Computed values

| formula | space group | case | theory | remark | result | experiment |
|---|---|---|---|---|---|---|
| WRh | Pmma | - | N12 | - | formation energy -0.2 eV/atom | - |
| orthorhombic Ga3AlPBi3 | Pmm2 | - | HSE | - | volume 29 Å³/atom | - |
| rhombohedral LaFeO3 (lanthanum iron oxide) | R-3c | spins 90° spiral | GGA-PBEsol | - | density of states within about 0.4 eV of the Fermi level 0.648 states/eV per atom; energy relative to the parallel start 102.8 meV per Fe atom | - |
| In2AgSb | P4/mmm | - | PET-OMat-S (machine-learned potential) | doubtful: it relaxed to a cell whose proportions differ from the given one's by over 8% | lowest optical phonon at the zone centre (negative if imaginary) -39.50 cm⁻¹ | - |
| cubic CdHg3S4 | P-43m | +1.5% biaxial strain in the (110) plane | Stillinger-Weber (force field) | - | energy relative to the unstrained cell 3.960 meV/atom; mean in-plane stress, positive in tension 1.670 GPa | - |
| Cs2LiYI6 | Fm-3m | +1% uniaxial strain along [110] | MACE-MPA-0 (machine-learned potential) | - | volume 45 Å³/atom | - |
| tetragonal Ag2AlGaS4 | I-42m | - | WC | doubtful: it includes the strain energy of another functional's geometry | formation energy -0.6 eV/atom | - |
| orthorhombic NbW2CN2 | Amm2 | - | r²SCAN | - | density of states within about 0.2 eV of the Fermi level 0.315 states/eV per atom | - |
| orthorhombic Ag2Cu4Pt | Imm2 | +3.6% uniaxial strain along [100] | LDA | - | density of states within about 0.2 eV of the Fermi level 0.309 states/eV per atom | - |
| orthorhombic C8H4Cr2O8P2 | Cmce | - | r2SCAN+rVV10 | - | lattice constant a 12.11 Å; lattice constant b 11.30 Å; lattice constant c 9.524 Å; density 2.009 g/cm³; mean distance to the nearest neighbour 1.272 Å | a = 12.255, b = 11.595, c = 9.72 Å (123 K, diffraction, on the paper's own axes) |
| monoclinic In2Al2Ga2Te5Se | Cm | +4.5% uniaxial strain along [010] | rev-vdW-DF2 | - | energy relative to the unstrained cell 9.396 meV/atom; uniaxial stress, positive in tension 2.078 GPa | - |
| Al2TeSe | P63mc | - | rev-vdW-DF2 | - | electron effective mass 0.43 m_e | - |
| Sr2RhPt3Si4 | P-4m2 | - | PET-OMat-S (machine-learned potential) | - | bulk modulus 114 GPa | - |
| monoclinic C18H8Se4 | P2_1/c | on the lattice of C18H8S4 | rVV10 | - | electron effective mass 2.68 m_e | - |
| orthorhombic CeNiAlSn3 | Cmcm | - | MACE-MPA-0 (machine-learned potential) | - | formation energy -0.4 eV/atom | - |
| hexagonal MoCoGaC | P6_3mc | - | r2SCAN+rVV10 | - | formation energy -0.1 eV/atom | - |